Computed values

PBEsol gives Al2TaNbO8 (space group Cm) a theoretical density of 5.362 g/cm3, an average nearest-neighbor distance ⟨d_NN⟩ of 1.863 angstrom, a length of lattice vector a of 12.15 angstrom, a b of 3.774 angstrom, a c of 6.462 angstrom and an interaxial angle β in the conventional cell of 107.8 degrees. PBE predicts that D03 CoFe3 (space group No. 225) has a net magnetization of 2.33 μ_B/atom. Experiment gives Fe0.75Co0.25 (alloy, Im-3m) a saturation moment per atom of 2.45 μB (magnetization). RPBE gives ZnMg3S4(1 1 0) (space group No. 123) (thickness t = 7.6 Å) an electron affinity (EA) of 3.31 eV. r2SCAN gives a neutral Na-on-Ca antisite in Na3CaLuSe4 (space group P-43m) (36-atom cell, from the pure elements) (remark: doubtful: it includes the strain energy of another functional's geometry) a formation energy of 2.23 eV. rev-vdW-DF2 predicts that a Sb_Se center (site 2 of 5) in Se5S (space group No. 1) (Sb doping level: 6.67%) has a calculated energy separation between the highest filled and lowest empty states of 0.000 eV. PBEsol gives NbTaAsP(1 0 0) (space group No. 44) (thickness t = 10.1 Å) a density of states within about 0.2 eV of the Fermi energy of 0.500 states/eV per atom. PBEsol gives a N_i⁰ center in cubic Laves phase Ni2Sc (24-atom supercell, Ni-rich conditions) a formation energy of -0.08 eV. PBE0@PBE gives ZnK4As2 (space group No. 166) a calculated minimum direct band gap of 2.156 eV. PBE+rVV10L predicts that a Mo_Mn center in PbAl2Mn2Ge (space group No. 99) (Mo doping level: 25%) has a density of states within about 0.4 eV of the Fermi energy of 0.495 states/eV per atom, a spin polarization near the Fermi level of -9.68 %, a total spin magnetic moment of the cell of 7.264 μB and a maximum site-projected spin moment of 2.370 μB. PBE gives inverse Heusler RuMn2Si (space group No. 216) (remark: doubtful) a density of states within about 0.4 eV of the Fermi energy of 0.461 states/eV per atom and a maximum site-projected spin moment of 2.503 μB. vdW-DF-cx gives wurtzite indium nitride(11-20) (space group No. 186) (thickness t = 5.3 Å) a calculated band gap of 0.44 eV. Experiment gives bulk InN (P63mc) a band gap of 0.71 eV (10 K). PBEsol gives RuMg3C4(1 0 0) (space group No. 71) (thickness t = 6.8 Å) a surface formation energy of 1.30 J/m². r2SCAN predicts that Tl3NSeS2 (space group Cm) has a hole conductivity effective mass (directional harmonic mean) of 0.936 m_e. PBE predicts that a neutral Al-on-As antisite in Ga2Al2N3As (space group P3m1) (32-atom cell) has a density of states within about 0.4 eV of the Fermi energy of 0.157 states/eV per atom. PET-OMAD-S (machine-learned potential) predicts that the (010) surface of MgCd2SeTe2 (space group Cm) (6.7 Å film) has a surface formation energy of 0.32 J/m². r2SCAN gives a neutral Sn-on-Mg antisite in Mg3Sn (space group Pm-3m) (32-atom cell) (remark: doubtful) a density of states within about 0.4 eV of the Fermi energy of 0.373 states/eV per atom. RPBE predicts that a P_Se center in PdTeSe (space group No. 156) (P doping level: 11.1%) has a density of states within about 0.4 eV of the Fermi energy of 0.431 states/eV per atom. MACE-MPA-0 (machine-learned potential) gives a neutral Si vacancy in C54 TiSi2 (space group Fddd) (36-atom cell, Si-rich) a formation energy of 2.06 eV. rev-vdW-DF2 gives a Br_Te center (site 5 of 7) in GeBiSb3Te7 (space group No. 156) (Br doping level: 14.3%) a length of lattice vector a of 4.385 angstrom, a c of 23.33 angstrom, a mean dopant-site bond length (CN = 6) of 3.172 angstrom and a relative change in volume per atom of 0.947 %. PBEsol predicts that ZnHgSe2(11-20) (space group No. 156) (thickness t = 4.1 Å) has an average nearest-neighbor distance ⟨d_NN⟩ of 2.418 angstrom, a film thickness (nucleus to nucleus) of 2.711 angstrom and a shortest interatomic contact of 2.369 angstrom. LDA predicts that a Cd_In center in BiInNi3 (space group No. 187) (1 of 6 replaced) (remark: doubtful: it includes the strain energy of another functional's geometry) has a substitutional energy of 0.63 eV. PBE predicts that a Si_Sb center in Fe4LaSb12 (space group No. 204) (Si doping level: 8.33%) has a total spin magnetic moment of the cell of 1.868 μB and a maximum site-projected spin moment of 0.675 μB. PBE predicts that a Ta_W center (site 1 of 3) in W2Se3Te (space group No. 8) (1 of 8 replaced) (remark: doubtful: it includes the strain energy of another functional's geometry) has a substitutional energy of -0.95 eV. RPBE gives a neutral As vacancy (next to 4 Ga) in Ga3AlAs4 (space group Pmm2) (32-atom cell) (remark: doubtful) a total spin magnetic moment of the cell of 0.284 μB and a maximum site-projected spin moment of 0.021 μB.